Hf2NTe (#25) by PBE -> formation energy -0.7 eV per atom
Pt2Ni5 (R-3m), spins ferromagnetic by PBEsol -> lattice constant a 2.608 Å, lattice constant c 42.97 Å, density 13.46 g/cm³, mean distance to the nearest neighbour 2.477 Å
Na3As (#194) by r2SCAN -> lowest optical phonon at the zone centre (negative if imaginary) 63.01 cm⁻¹
CTi3O8 (#160) by HSEsol -> calculated smallest direct gap 4.387 eV
Sn3Si3C2Ge4 (#25), +2% equibiaxial strain in (100) by r2SCAN -> density of states within about 0.4 eV of the Fermi level 0.144 states/eV per atom, energy relative to the unstrained cell 8.169 meV/atom, mean in-plane stress, positive in tension 3.087 GPa
TaMo2ReS8 (#25) by rev-vdW-DF2 -> hole mass (harmonic mean over directions) 0.782 m_e
CsRbGe2Cl6 (#6), uniaxial ε_[100] = +1.6%, ε⊥ = 0 by PBEsol -> mean distance to the nearest neighbour 2.548 Å, shortest distance from Ge to its first shell of neighbours 2.329 Å, longest distance from Ge to its first shell of neighbours 2.338 Å
CuPt-type In0.5Ga0.5As, +2.4% (0001) biaxial strain, out-of-plane dimension fixed by PBE (remark: without LO-TO splitting) -> highest zone-center phonon frequency 222 cm⁻¹
Sc2InAlO6 (#187), P = 16 GPa by SevenNet-l3i5 (machine-learned potential) -> volume 11 Å³ per atom
ordered Sc0.75In0.25N (#65) by PBE -> volume 12 Å³ per atom
Ga (#64), +1% (100) biaxial strain, out-of-plane dimension fixed by SevenNet-0 (machine-learned potential) (remark: doubtful: it relaxed to a cell whose proportions differ from the given one's by over 8%; without LO-TO splitting) -> highest zone-center phonon frequency 177 cm⁻¹ [lab value: unstrained Ga (Cmce): highest zone-centre phonon 246 cm⁻¹ (Raman scattering)]
rock salt RbBr (#225) by LDA -> volume 38 Å³ per atom [lab value: volume 40.65 Å³/atom (diffraction)]
Li2GeWS6 (#146) by MS2 -> calculated band gap 0.2 eV
Ag2Cr3TaO8 (#186) by PBE+U -> formation energy -2.0 eV per atom
AlCoPtNi (Pmm2) by EAM (force field) -> lowest optical phonon at the zone centre (negative if imaginary) 102.5 cm⁻¹
HfOsSi (#189), [11-20] axis strained uniaxially by -1.2% by r2SCAN -> mean transverse strain 0.368 %
Ho3Sc3MnP4 (#186) by PBE -> lattice constant a 8.689 Å, lattice constant c 6.596 Å
KSn2NF2 (#187), P = 2 GPa by PBEsol -> calculated smallest direct gap 0.223 eV
InGa2As2Sb (#44) by PBEsol -> formation energy -0.2 eV per atom
VWGe2Si2 (#123) by r2SCAN -> calculated band gap 0.0 eV
CoAg (P-6m2), -3.6% uniaxial strain along [1-100] by SevenNet-0 (machine-learned potential) -> energy relative to the unstrained cell 8.544 meV/atom, uniaxial stress, positive in tension -4.957 GPa
NbMoCN (#160) by PBE -> density of states within about 0.2 eV of the Fermi level 0.388 states/eV per atom, mean Fermi velocity 5.221 10⁵ m/s
AlBNAs (#160), P = 1 GPa by rev-vdW-DF2 -> calculated band gap 0.0 eV
K2NaMnF6 (#139) by PBE -> volume 15 Å³ per atom